When MnNi₅ (P-62m, No. 189) (biaxially strained by -0.75% in the (0001) plane) is calculated with mBEEF, the DOS near EF (about ±0.2 eV) is 0.737 states/eV per atom, the degree of spin polarisation around EF is -59.82 % and the highest spin magnetic moment among all atomic sites is 3.583 Bohr magnetons. We ran DFT (r2SCAN) on MoCo₃Si₄ (R3, No. 146) and found that its DOS near EF (about ±0.2 eV) is 0.698 states/eV per atom. When Au₂AsBi (I-42d, No. 122) is calculated with DFT (r2SCAN), the DOS near EF (about ±0.2 eV) is 0.491 states/eV per atom. When Ag₂Ni (P-3m1, No. 164) (at the lattice parameters of Pt₂Ni) is calculated with r²SCAN+rVV10, the DOS near EF (about ±0.2 eV) is 0.604 states/eV per atom and the mean magnitude of the group velocity on the Fermi surface is 4.942 10⁵ m/s. When DyCuNiGe₂ (I-4m2, No. 119) (uniaxial strain ∥ [100]: -4.5%, transverse dimensions constant) is calculated with DFT-PBEsol, the DOS near EF (about ±0.2 eV) is 1.803 states/eV per atom, the degree of spin polarisation around EF is -75.41 %, the highest spin magnetic moment among all atomic sites is 4.668 Bohr magnetons, the strain energy Es is 19.47 meV per atom and the uniaxial normal stress (compression negative) is -8.647 GPa. We ran DFT-PBEsol on Sc₄C₂SbAs (P-6m2, No. 187) (biaxially strained by +0.5% in the (11-20) plane) and found that its DOS near EF (about ±0.2 eV) is 0.293 states/eV per atom, its strain energy Es is 0.488 meV per atom and its mean in-plane stress σ∥ (positive = tensile) is 1.031 GPa. We ran DFT-PBEsol on Pd₄PtNi₅ (C2/m, No. 12) and found that its DOS near EF (about ±0.2 eV) is 1.556 states/eV per atom, its degree of spin polarisation around EF is -70.78 % and its highest spin magnetic moment among all atomic sites is 0.786 Bohr magnetons. When UPtSb (P6₃/mmc, No. 194) is calculated with DFT (LDA) (remark: doubtful: this method may have relaxed the cell to another structure than the given one), the DOS near EF (about ±0.2 eV) is 1.425 states/eV per atom. We ran hybrid DFT (HSE06) on YPdAl5 (P4/mmm) (+1% uniaxial strain along [100]) and found that its DOS near EF (about ±0.2 eV) is 0.272 states/eV per atom, its strain energy Es is 1.161 meV per atom and its uniaxial normal stress (compression negative) is 1.880 GPa. We ran HSE06+D3(BJ) on CuSnBi (R-3m, No. 166) and found that its DOS near EF (about ±0.2 eV) is 0.306 states/eV per atom. When Ti₄NiRh (P4/mmm, No. 123) (-3% (001) biaxial strain, out-of-plane dimension fixed) is calculated with r²SCAN-L (remark: doubtful: the average over energy may be far from the value at the Fermi level itself, and can even change the other way), the DOS near EF (about ±0.2 eV) is 0.640 states/eV per atom. When Ba₃Ag₃AuIn₂ (Cm, No. 8) (+1% (100) biaxial strain, out-of-plane dimension fixed) is calculated with DFT (LDA), the DOS near EF (about ±0.2 eV) is 0.641 states/eV per atom. When MoPSb (Cmc2₁, No. 36) (biaxially strained by -0.8% in the (100) plane) is calculated with DFT (r2SCAN), the DOS near EF (about ±0.2 eV) is 0.199 states/eV per atom, the strain energy Es is 2.190 meV per atom and the mean in-plane stress σ∥ (positive = tensile) is -2.345 GPa. We ran rMS-RPBEl on Ga₂AlN₂Sb (Imm2, No. 44) (at the lattice parameters of Ga₂AlN₂As) and found that its DOS near EF (about ±0.2 eV) is 0.224 states/eV per atom. We ran DFT (LDA) on V₇Ir (I4/mmm, No. 139) and found that its DOS near EF (about ±0.2 eV) is 0.824 states/eV per atom. We ran vdW-DF3-opt2 on Zr6AlSi (P-6m2) and found that its DOS near EF (about ±0.2 eV) is 0.675 states/eV per atom. We ran DFT-PBEsol on Pd2Au2Al (I4/mmm) and found that its DOS near EF (about ±0.2 eV) is 0.294 states/eV per atom. We ran DFT (r2SCAN) on Zr₂WSi₂ (P4/mbm, No. 127) and found that its DOS near EF (about ±0.2 eV) is 0.308 states/eV per atom. We ran vdW-DF-cx on Ti₂MoAl₃ (Cmmm, No. 65) and found that its DOS near EF (about ±0.2 eV) is 0.685 states/eV per atom. We ran DFT (LDA) on K₂ZrTaN₆ (Fm-3m, No. 225) and found that its DOS near EF (about ±0.2 eV) is 1.165 states/eV per atom. We ran DFT (r2SCAN) on IrCo₂PtAl₄ (R-3m, No. 166) and found that its DOS near EF (about ±0.2 eV) is 0.245 states/eV per atom, its degree of spin polarisation around EF is 28.99 % and its highest spin magnetic moment among all atomic sites is 1.129 Bohr magnetons. We ran MN15-L on 1T-zirconium ditelluride (uniaxial strain ∥ [1-100]: +1.6%, transverse dimensions constant) and found that its DOS near EF (about ±0.2 eV) is 0.237 states/eV per atom and its mean magnitude of the group velocity on the Fermi surface is 3.840 10⁵ m/s. We ran HSE12 on NbMoCu₃Al₃ (Pmm2, No. 25) and found that its DOS near EF (about ±0.2 eV) is 0.271 states/eV per atom. We ran DFT (r2SCAN) on Cr₃C₂ (chrome carbide) (Cmcm, No. 63) (uniaxial strain ε = -1.2% along [010]) and found that its DOS near EF (about ±0.2 eV) is 0.707 states/eV per atom, its strain energy Es is 1.712 meV per atom and its uniaxial normal stress (compression negative) is -4.957 GPa. We ran hybrid DFT (HSE06) on Co₄Ga (I4/m, No. 87) (biaxially strained by -2.4% in the (001) plane) and found that its DOS near EF (about ±0.2 eV) is 0.291 states/eV per atom, its degree of spin polarisation around EF is -24.48 % and its highest spin magnetic moment among all atomic sites is 1.780 Bohr magnetons. We ran hybrid DFT (HSE06) on WIr₂ (C2/m, No. 12) and found that its DOS near EF (about ±0.2 eV) is 0.640 states/eV per atom. When Ni₃Fe (I4/mmm, No. 139) is calculated with r²SCAN+SOC, the DOS near EF (about ±0.2 eV) is 0.841 states/eV per atom, the highest spin magnetic moment among all atomic sites is 3.067 Bohr magnetons and the largest orbital moment magnitude on any atom is 0.046 Bohr magnetons. As measured, Ni3Fe (Cu3Au type, Pm-3m) has an ordered moment of 2.99 μB (for Fe, ordered state). When NiCu₃ (Pmm2, No. 25) (at the lattice parameters of AuCu₃) is calculated with DFT (r2SCAN), the DOS near EF (about ±0.2 eV) is 0.598 states/eV per atom and the mean magnitude of the group velocity on the Fermi surface is 4.271 10⁵ m/s. When VC (P-6m2) is calculated with DFT (r2SCAN), the DOS near EF (about ±0.2 eV) is 0.353 states/eV per atom, the mean magnitude of the group velocity on the Fermi surface is 3.734 10⁵ m/s, the degree of spin polarisation around EF is 8.75 %, the G_Hill is 161.0 GPa, the Hill-averaged Young's modulus is 407.2 GPa and the C11 is 495.8 GPa. In the lab, VC (Fm-3m) shows a shear modulus of 157 GPa (298 K) and a Young's modulus of 418 GPa (nanoindentation). We ran DFT-PBEsol on Fe₂CoNi₄ (Imm2, No. 44) and found that its DOS near EF (about ±0.2 eV) is 0.963 states/eV per atom, its degree of spin polarisation around EF is -63.75 % and its highest spin magnetic moment among all atomic sites is 2.632 Bohr magnetons. We ran DFT (r2SCAN) on Ta₂Ni₂Zn₃ (C2/m, No. 12) and found that its DOS near EF (about ±0.2 eV) is 0.557 states/eV per atom. When Fe₃In (P6₃/mmc, No. 194) (all spins aligned parallel) is calculated with LDA (VWN), the DOS near EF (about ±0.2 eV) is 0.717 states/eV per atom, the degree of spin polarisation around EF is -15.11 % and the highest spin magnetic moment among all atomic sites is 2.189 Bohr magnetons.